Simulation summary

At the r2SCAN+rVV10 level, KCoO2 (space group P63/mmc, hexagonal) shows a volume of 10.8 Å³/atom. Experiment gives KCoO2 (P4/nmm) a volume of 14.36 Å³/atom (diffraction).